## V2Ru3In in #123
PET-MAD-S 1.6 (machine-learned potential) results
cell volume per atom: 14.6 A^3/atom

## NbNiCu2 in #99
r²SCAN results
cell volume per atom: 12.8 A^3/atom

## TaNb2Cr2Mo in #65, +2.4% isotropic strain within the (010) plane
AM05 results
density of states N(E) averaged over approximately E_F ± 0.2 eV: 0.833 states/eV per atom

## Rb2AgAlBr6 in #225, lattice parameters set to Rb2AgAlCl6 values
HSE06 results
calculated E_g: 2.38 eV

## Rb2TlNO4 in #44
MACE-MPA-0 (machine-learned potential) results
remark: without LO-TO splitting
maximum zone-center phonon frequency (no LO-TO splitting): 870 cm-1

## MgZnO2 in #160
PBEsol+D3 results
calculated E_g^dir: 1.582 eV
observed: MgZnO2 (alloy, P63mc): band gap 4.5 eV (film)

## BeZn3S2Se2 in Amm2
r²SCAN results
lowest optical phonon frequency at Γ (imaginary shown as negative): 64.02 cm-1
average high-frequency dielectric constant: 5.737
orientationally averaged refractive index in the long-wavelength limit: 2.395

## Cs4BeSb2 in R-3m
HSE06 results
formation energy from the elements: -0.44 eV per atom

## Hf2GaZn3 in R-3m
PBEsol results
density of states N(E) averaged over approximately E_F ± 0.2 eV: 0.811 states/eV per atom
shear modulus (VRH average): 77.38 GPa
Hill Young's modulus E_H: 193.2 GPa
single-crystal elastic constant C11: 233.0 GPa
single-crystal elastic constant C12: 79.00 GPa
single-crystal elastic constant C13: 77.13 GPa

## Ga3AlBSb5 in #44
PBEsol results
cell volume per atom: 26.4 A^3/atom

## Pb3PtS7Te in R3m
LDA results
remark: doubtful: it includes the strain energy of another functional's geometry
formation energy from the elements: -0.20 eV per atom

## Al2S3 in #44
HSE06+BSE results
E_B of the lowest-lying direct exciton: 0.375 eV
index of refraction at 589 nm (excitons included): 2.336

## LiCd2AlSe4 in #82, pressurized to 2 GPa
HSE06 results
calculated E_g: 2.81 eV

## VSe2 in #61
PBEsol results
net spin moment: 0.36 μ_B/atom

## zircon-type LuPO4 in #141, pressurized to 16 GPa
HSE06+BSE results
remark: doubtful
E_B of the lowest-lying direct exciton: 2.711 eV
lowest bright exciton energy: 6.043 eV
index of refraction at 589 nm (excitons included): 1.881
observed: LuPO4 (I41/amd) at ambient pressure: refractive index 1.675 (at 589 nm, in the basal plane)

## Ag5Sn in #10
HSE06 results
cell volume per atom: 18.6 A^3/atom